Simulation summary

InGaP<sub>2</sub> (space group Cm, #8) / DFT (LDA) (remark: doubtful: it includes the strain energy of another functional's geometry) / formation energy from the elements -0.26 eV/atom
Zn4Ta2O9 (space group P-3c1), +3% biaxial strain in the (10-10) plane / HSE06@PBE / theoretical E<sub>g</sub> (direct) 5.133 eV
3R-tungsten(IV) sulfide, -1% biaxial strain parallel to (10-10) / GFN1-xTB (tight binding) (remark: without LO-TO splitting) / maximum zone-center phonon frequency (no LO-TO splitting) 448 cm^-1 [lab value: unstrained WS2 (P63/mmc): highest zone-centre phonon 438.3 cm⁻¹ (powder, 300 K, infrared reflectance)]
Cs<sub>2</sub>VPbCl<sub>6</sub> (space group Fm-3m, #225) / DFT-HSE06 / theoretical VBM–CBM gap 3.23 eV
NbW<sub>3</sub>S<sub>7</sub>Se (space group Pm, #6) / PBE+D3(BJ) / formation energy from the elements -0.97 eV/atom
NbMoS<sub>4</sub>, isolated sheet, uniaxially strained in-plane by +3%, normal to a shortest lattice vector / DFT-r2SCAN / average DOS within approximately ±0.2 eV of the Fermi level 0.434 states/eV per atom
Y<sub>2</sub>SiGeO<sub>7</sub> (space group Cm, #8) / DFT-PBEsol / crystallographic density D<sub>x</sub> 4.376 g/cm^3 / nearest-neighbor distance averaged over all atoms 1.783 Å / cell length a 6.912 Å / unit-cell edge length b 9.043 Å / unit-cell parameter c 4.846 Å / β angle of the conventional unit cell 102.0 deg
InGa<sub>7</sub>P<sub>5</sub>As<sub>3</sub> (space group Cm, #8) / vdW-DF-C09 / hole effective mass (harmonic mean over directions) 0.140 m0
MgZn2O3 (space group Cc), -1.5% uniaxial strain along [001] / rigid-ion Morse (force field) / volume 11.7 Å^3/atom
GeWS<sub>2</sub>Te<sub>2</sub> (space group P3m1, #156) / rev-vdW-DF2 / average DOS within approximately ±0.2 eV of the Fermi level 0.591 states/eV per atom
InB<sub>5</sub>N<sub>6</sub> (space group P-62m, #189) / revTPSS / electron effective mass 1.00 m0
CoCuSn2 (space group P-3m1), -1.6% biaxial strain in the (11-20) plane / DFT-PBEsol (remark: doubtful) / avg. in-plane stress (+ = tension) -2.872 GPa
SiGeC<sub>2</sub> (space group P-6m2, #187), -2.25% biaxial strain parallel to (10-10) / GFN1-xTB (tight binding) / volume 17.6 Å^3/atom
HfWZr<sub>2</sub>Si<sub>4</sub> (space group Pm, #6), under uniaxial strain of -3% in the [010] direction / PET-OMAD-S (machine-learned potential) / volume 16.1 Å^3/atom
InFeNP (space group Pmm2), +3% biaxial strain in the (001) plane / PET-OMAD-S (machine-learned potential) / volume 15.4 Å^3/atom
ScAl<sub>6</sub>C<sub>2</sub>Te<sub>2</sub> (space group Pm, #6) / DFT (LDA) / average DOS within approximately ±0.4 eV of the Fermi level 0.306 states/eV per atom